polar orthorhombic zirconium(IV) oxide / PBE0 / calculated VBM–CBM gap 6.30 eV; vs experimental value: ZrO2 (phase not stated): band gap = 5.8 eV (indirect)
orthorhombic-II hafnium(IV) oxide / DFT-HSE06 / calculated VBM–CBM gap 4.98 eV; vs experimental value: HfO2 (phase not stated): band gap = 5.8 eV (approximate value)
BiInO₄ (space group Cmmm) / DFT-HSE06 / calculated VBM–CBM gap 0.94 eV
MoTeSe (space group P3̄m1) / G0W0 with spin-orbit coupling / calculated VBM–CBM gap 0.86 eV
Ti5ON4 (space group I4/m) / DFT-r2SCAN / calculated VBM–CBM gap 0.00 eV
CuInSiTe₄ (space group I4̄) / r2SCAN+rVV10 / calculated VBM–CBM gap 1.06 eV
Y6IrSe5 (space group C2/m) / DFT-r2SCAN / calculated VBM–CBM gap 0.00 eV
ZnGaPS (space group R3m) / TASK / calculated VBM–CBM gap 2.87 eV
KAsTeO₆ (space group P312) / DFT-HSE06 / calculated VBM–CBM gap 5.04 eV
HgCdTe2 (space group R3m) / HSE06+D3 / calculated VBM–CBM gap 0.69 eV
ThCr2Si2-type SrPd₂Sb₂ (space group I4/mmm) / DFT-r2SCAN / calculated VBM–CBM gap 0.00 eV; vs experimental value: band gap = 0 eV (a metal, no gap)
AlSe (aluminium monoselenide) (space group P6₃/mmc) / DFT-HSE06 / calculated VBM–CBM gap 1.77 eV
CsPbBr₃ (caesium lead bromide) (space group Pnma) / HSE06+D3 / calculated VBM–CBM gap 3.69 eV
As2S5 (space group Fdd2) / DFT-HSE06 / calculated VBM–CBM gap 2.98 eV; vs experimental value: As2S5 (amorphous): optical gap = 2.2 eV (optical absorption edge)
Pb₂ZrS₄ (space group Pbam) / evGW0 / calculated VBM–CBM gap 2.12 eV
Tb₂PbN (space group P6₃/mmc) / DFT-r2SCAN (remark: 4f levels left out) / calculated VBM–CBM gap 0.00 eV
Li₂Sr₂Ge₅O₁₃ (space group P1̄) / DFT-r2SCAN / calculated VBM–CBM gap 3.94 eV
Rh₂UO₆ (space group P4₂/mnm) / DFT-HSE06 / calculated VBM–CBM gap 2.13 eV
Zn4TeSe3 (space group I-42m) / DFT-r2SCAN / calculated VBM–CBM gap 1.73 eV
AgPbSbS₃ (space group P2₁/c) / DFT-HSE06 / calculated VBM–CBM gap 1.89 eV; vs experimental value: band gap = 1.5 eV (freieslebenite)
Ge₂Te₃ (space group R3̄m) / rev-vdW-DF2 / calculated VBM–CBM gap 0.00 eV
Bi3InO6 (space group Cmc21) / r2SCANh / calculated VBM–CBM gap 3.21 eV
P₂TeSe₂ (space group C2/m) / r2SCAN+rVV10 / calculated VBM–CBM gap 0.58 eV
HfGeO₄ (hafnium germanate) (space group I4₁/amd) / DFT-HSE06 / calculated VBM–CBM gap 6.30 eV